DFT results

uranium copper antimonide (U2Cu4Sb5) [I4/mmm] / DFT (PBEsol) / electronic DOS in a window of about ±0.4 eV centered on the Fermi energy 1.233 states/eV per atom / spin polarization near EF 67.27 % / max. atomic spin moment ms 1.892 μ_B
MoMn2Al5 [I4/mmm], -1.5% uniaxial strain along [100] / HSEsol (remark: doubtful) / strain energy per atom 1.607 meV atom⁻¹ / stress along the uniaxial loading direction (positive for tension) -2.377 GPa
Ta3HfC3Si [R3m] / MACE-MPA-0 (machine-learned potential) / minimum optical phonon frequency ω_min at the Γ point (imaginary modes negative) 61.87 cm-1
CuFeAg2P2O8 [P-4], ε = +3% along [001], all other strain components zero / revPBE0 (remark: doubtful: it relaxed to a cell whose proportions differ from the given one's by over 8%) / max. atomic spin moment ms 3.562 μ_B / strain energy per atom 1.972 meV atom⁻¹ / stress along the uniaxial loading direction (positive for tension) 1.468 GPa
hafnium niobium tungsten carbide (HfNb2WC3) [R3m], at p = 6 GPa / PET-OMat-S (machine-learned potential) / mean atomic volume 12.4 A^3/atom
calcium nickel oxide (Ca2Ni2O5) [P4/mmm], +2.4% (110) biaxial strain / HSEsol / mean atomic volume 11.0 A^3/atom
C10H10O4Te2 [P-1] / r2SCAN+D4+SOC / average electron effective mass 1.40 m_e
aluminum hafnium niobium oxide (AlHf2NbO8) [I-4m2], -0.8% (001) biaxial strain / DFT (PBEsol) / calculated Eg^dir 2.625 eV
intermetallic CaAuIn [Pnma] / rMS-RPBEl / electronic DOS in a window of about ±0.4 eV centered on the Fermi energy 0.430 states/eV per atom
calcium scandium oxide (Ca3Sc4O9) [R3] / DFT (PBEsol) / formation energy per atom -3.38 eV per atom
intermetallic IrCo5Ni [Cmmm], +2% (100) biaxial strain / DFT (PBEsol) / electronic DOS in a window of about ±0.4 eV centered on the Fermi energy 1.268 states/eV per atom / spin polarization near EF -37.35 % / max. atomic spin moment ms 1.716 μ_B / strain energy per atom 7.823 meV atom⁻¹ / avg. in-plane stress (+ = tension) 5.436 GPa
zinc bismuth oxide (ZnBi2O6) [Pnnm], same cell size and shape as NiBi2O6 / HSE06+BSE / median optical excitation energy 2.399 eV
intermetallic MnPt4Ni4 [I4/mmm] / AM05 (remark: doubtful: it includes the strain energy of another functional's geometry) / formation energy per atom -0.11 eV per atom
barium titanium oxide (BaTi2O5) [Pnma], +0.75% (100) biaxial strain / r2SCAN meta-GGA / mean atomic volume 13.9 A^3/atom [experiment: unstrained BaTi2O5 (C2): volume = 12.70 Å³/atom (293 K, diffraction)]
TaW2Mo5 [P4/mmm] / PET-OMat-S (machine-learned potential) / polycrystalline shear wave velocity 2.954 km s⁻¹ / ΘD (elastic) 388.9 K
Mg2SrAs2O8 [P-3] / r2SCAN meta-GGA / C33 110.8 GPa / C44 20.65 GPa / VRH Poisson's ratio 0.354 / aggregate compressional wave velocity VP 5.717 km s⁻¹ / polycrystalline shear wave velocity 2.719 km s⁻¹ / ΘD (elastic) 364.0 K